{"compound": "ZnMnSeS", "space_group": "P3m1, #156", "system": "under biaxial strain of -1.6% in the (0001) plane", "method": "DFT-PBE", "largest local spin magnetic moment μ_spin [Bohr magnetons]": 4.248, "strain energy [meV/atom]": 4.036, "average in-plane normal stress (+ tensile, − compressive) [GPa]": -1.615}
{"compound": "Gd2Rh3Si5", "space_group": "Ibam, #72", "method": "PBE+U", "largest local spin magnetic moment μ_spin [Bohr magnetons]": 6.900}
{"compound": "manganese metagermanate", "space_group": "R3c, #161", "system": "under biaxial strain of -2.4% in the (0001) plane", "method": "DFT (LDA)", "largest local spin magnetic moment μ_spin [Bohr magnetons]": 4.665, "experiment": "unstrained MnGeO3 (orthopyroxene (enstatite type), Pbca): ordered moment 4.04 μB (for Mn, 4.2 K, second Mn sublattice, neutron diffraction)"}
{"compound": "CdCrAlO4", "space_group": "Imma, #74", "method": "DFT-r2SCAN", "largest local spin magnetic moment μ_spin [Bohr magnetons]": 2.930}
{"compound": "NaCuVO4", "space_group": "P4322, #95", "method": "DFT-r2SCAN", "largest local spin magnetic moment μ_spin [Bohr magnetons]": 0.650}
{"compound": "MnGeS2", "space_group": "C2/m", "system": "-0.5% biaxial strain in the (001) plane", "method": "LDA (VWN)+U", "largest local spin magnetic moment μ_spin [Bohr magnetons]": 4.452}
{"compound": "K2Co3PdO6", "space_group": "C2/m, #12", "method": "PBE+U", "largest local spin magnetic moment μ_spin [Bohr magnetons]": 2.650}
{"compound": "rhodochrosite (manganese carbonate)", "method": "PBEsol+U", "remark": "not the ground state", "largest local spin magnetic moment μ_spin [Bohr magnetons]": 4.661, "experiment": "ordered moment 5 μB (calcite, for Mn)"}
{"compound": "Li4Co3OF8", "space_group": "Cm, #8", "system": "under biaxial strain of +1% in the (100) plane", "method": "WC", "largest local spin magnetic moment μ_spin [Bohr magnetons]": 2.674}
{"compound": "sodium cobalt oxide", "space_group": "Pmmn, #59", "method": "DFT-r2SCAN", "remark": "doubtful", "largest local spin magnetic moment μ_spin [Bohr magnetons]": 0.796}
{"compound": "ZrV3Ru2B", "space_group": "Fd-3m, #227", "method": "DFT-PBE", "largest local spin magnetic moment μ_spin [Bohr magnetons]": 0.000}
{"compound": "VCuCl2F", "space_group": "C2/m, #12", "system": "pressure: 1.5 GPa", "method": "revTPSS", "largest local spin magnetic moment μ_spin [Bohr magnetons]": 2.490}
{"compound": "ordered MnSe0.5Te0.5", "space_group": "P-6m2, #187", "system": "under biaxial strain of -1.2% in the (0001) plane", "method": "DFT-PBEsol", "largest local spin magnetic moment μ_spin [Bohr magnetons]": 3.942}
{"compound": "Fe2BiCl", "system": "two-dimensional structure", "method": "DFT-PBEsol", "largest local spin magnetic moment μ_spin [Bohr magnetons]": 2.501}
{"compound": "CFTSe", "space_group": "I-42m, #121", "system": "under biaxial strain of +1.5% in the (001) plane", "method": "HSE03", "largest local spin magnetic moment μ_spin [Bohr magnetons]": 3.349}
{"compound": "manganese chloride", "space_group": "C2/m, #12", "method": "DFT-HSE06", "largest local spin magnetic moment μ_spin [Bohr magnetons]": 4.507}
{"compound": "Fe9Co3O16", "space_group": "P-4m2, #115", "method": "PBE+U", "largest local spin magnetic moment μ_spin [Bohr magnetons]": 4.280}
{"compound": "manganese disulfide", "space_group": "Pnnm, #58", "system": "under biaxial strain of +1.5% in the (001) plane", "method": "DFT-PBE", "largest local spin magnetic moment μ_spin [Bohr magnetons]": 1.364, "strain energy [meV/atom]": 5.452, "average in-plane normal stress (+ tensile, − compressive) [GPa]": 4.142, "experiment": "unstrained MnS2 (Pa-3): ordered moment 5 μB (for Mn, 4.2 K)"}
{"compound": "Cs4SrCo3F12", "space_group": "P1, #1", "method": "DFT-r2SCAN", "largest local spin magnetic moment μ_spin [Bohr magnetons]": 2.760}
{"compound": "Ag2CoVO4", "space_group": "P2/c", "method": "DFT-r2SCAN", "largest local spin magnetic moment μ_spin [Bohr magnetons]": 2.630}
{"compound": "RbKCoF4", "space_group": "P-1", "method": "PBE+U", "largest local spin magnetic moment μ_spin [Bohr magnetons]": 2.800}
{"compound": "goethite (HFeO2)", "system": "ferromagnetic", "method": "DFT-PBEsol", "largest local spin magnetic moment μ_spin [Bohr magnetons]": 3.443, "experiment": "HFeO2 (Pnma): ordered moment 3.64 μB (for Fe, at 65 K, by neutron diffraction, on a powder)"}
{"compound": "Sr2CoB6O12", "space_group": "R-3, #148", "method": "PBE+U", "largest local spin magnetic moment μ_spin [Bohr magnetons]": 2.760}
{"compound": "Na4Eu2SnP4", "space_group": "Cc, #9", "method": "PBE+U", "largest local spin magnetic moment μ_spin [Bohr magnetons]": 6.740}
{"compound": "Ti3VO8", "space_group": "Immm, #71", "system": "-1% strain applied along the [010] axis", "method": "DFT-PBE", "largest local spin magnetic moment μ_spin [Bohr magnetons]": 0.881, "strain energy [meV/atom]": 1.383, "σ_uniaxial (tensile > 0) [GPa]": -3.900}
{"compound": "Sr2FeTeO6", "space_group": "Fm-3m, #225", "method": "DFT-PBEsol", "largest local spin magnetic moment μ_spin [Bohr magnetons]": 3.631}
{"compound": "SrMn4O8", "space_group": "R-3m", "method": "PBE+U", "largest local spin magnetic moment μ_spin [Bohr magnetons]": 4.470}
{"compound": "MnMg2S3", "space_group": "I-4m2", "method": "r2SCAN+rVV10", "largest local spin magnetic moment μ_spin [Bohr magnetons]": 4.041}
{"compound": "CdMn2ZnTe4", "space_group": "Cm, #8", "system": "under biaxial strain of -1% in the (001) plane", "method": "DFT-PBEsol", "largest local spin magnetic moment μ_spin [Bohr magnetons]": 4.244, "strain energy [meV/atom]": 1.198, "average in-plane normal stress (+ tensile, − compressive) [GPa]": -0.512}
{"compound": "SrCo3Ru4O12", "space_group": "Im-3, #204", "method": "DFT-r2SCAN", "largest local spin magnetic moment μ_spin [Bohr magnetons]": 1.530}
{"compound": "Cs2MnS2", "space_group": "Ibam, #72", "method": "WC", "largest local spin magnetic moment μ_spin [Bohr magnetons]": 4.107}
{"compound": "BaFe2V2O8", "space_group": "P1, #1", "method": "DFT-r2SCAN", "largest local spin magnetic moment μ_spin [Bohr magnetons]": 3.660}